Calculated properties

Within DFT-HSE06, ZrPdCuSn (space group F-43m) is found to have a lowest zone-center optical phonon frequency (negative if imaginary) of 112.7 cm-1.

Within DFT-HSE06, TiAg (space group Pmma) is found to have a total magnetic moment per atom of 0.75 μB/atom.

Within MS-PBEl, 2H-zinc sulphide is found to have a volume per atom of 20.0 Å^3/atom. In the lab, it shows a volume of 19.81 Å³/atom (diffraction).

In2C3N6 (space group C2/m) was studied in DFT-r2SCAN, where its static dielectric constant κ equals 28.6.

Ca2PbBr6 (space group C2/m) (+1.2% biaxial strain in the (001) plane) was studied in GW (G0W0@PBE), where its calculated direct band gap equals 5.002 eV.

K3Ga3SeS2Te3 (space group P1) was studied in r2SCAN+D3(BJ), where its lowest zone-center optical phonon frequency (negative if imaginary) equals 64.15 cm-1.

Within DFT-r2SCAN, YTaGa (space group P4/nmm) (remark: doubtful) is found to have a Drude plasma energy ħω_p along the c axis of 0.764 eV.

YScIn2N4 (space group P4mm) (-2% biaxial strain in the (001) plane) was studied in HISS, where its lowest zone-center optical phonon frequency (negative if imaginary) equals 118.4 cm-1.

Within DFT-PBEsol, magnesium dititanate (space group Cmcm) is found to have a lowest zone-center optical phonon frequency (negative if imaginary) of 85.77 cm-1.

Within DFT-r2SCAN, Ta3In (space group P4/mmm) (+2.4% uniaxial strain along [001]) is found to have a strain averaged over the two transverse directions of -0.720 %.

Within DFT (LDA), TiPtNiZn (space group I-4m2) (-0.75% uniaxial strain along [100]) (remark: doubtful: the average over energy may be far from the value at the Fermi level itself, and can even change the other way) is found to have a mean density of states in a window of roughly ±0.2 eV centred on EF of 0.684 states/eV per atom.

Within rVV10, Hf3S3Se2Te (space group Cm) is found to have a volume per atom of 25.5 Å^3/atom.

Within Tersoff (force field), ordered Ge0.2Si0.8 (space group I-4m2) (remark: without LO-TO splitting) is found to have a highest optical phonon frequency at Γ of 524 cm-1.

LaTiPt2Ga (space group I-4m2) was studied in DFT-HSE06, where its lowest zone-center optical phonon frequency (negative if imaginary) equals 87.61 cm-1.

CaMnAgGe2 (space group F222) was studied in DFT-PBEsol, where its volume per atom equals 18.9 Å^3/atom.

Within DFT-HSE06, SrBeSbH (space group P3m1) is found to have an a-axis lattice constant of 4.223 Å, a cell parameter along the c axis of 4.920 Å, a volumetric mass density of 4.795 g cm⁻³, a mean NN distance of 1.980 Å, a minimum distance from Sr to its nearest neighbors of 2.488 Å and a longest Sr–X distance (X = first-shell neighbor) of 2.488 Å.

Rb2Na2HgAs2 (space group R-3m) was studied in RPA@r2SCAN, where its ΔEf equals -0.45 eV per atom.

MgB2C2 (space group Pnnm) was studied in DFT-r2SCAN, where its volume per atom equals 9.2 Å^3/atom.

Within DFT-HSE06, ordered W0.5Mo0.5O3 (space group R3m) (at 8 GPa) is found to have a lowest zone-center optical phonon frequency (negative if imaginary) of -105.6 cm-1.

CdZn3S2Se2 (space group P3m1) was studied in DFT-PBEsol, where its lowest zone-center optical phonon frequency (negative if imaginary) equals 37.11 cm-1.

Within DFT-r2SCAN, LaAuSb (space group P3m1) is found to have a volumetric mass density of 9.289 g cm⁻³, a mean NN distance of 2.881 Å, an a-axis lattice constant of 4.597 Å, a cell parameter along the c axis of 4.471 Å and a ⟨d⟩ from the Au site to its 3 NNs of 2.733 Å.

Within DFT-PBEsol, MgBe2SeS2 (space group Cc) (+1.2% uniaxial strain along [001]) is found to have a strain energy of 0.751 meV/atom and a tension-positive uniaxial stress of 1.145 GPa.

Mg2Cd2TeS3 (space group Cm) was studied in DFT-r2SCAN, where its volume per atom equals 26.3 Å^3/atom.

SrNb2Pt2 (space group I4/mmm) was studied in DFT-r2SCAN, where its ΔEf equals -0.39 eV per atom.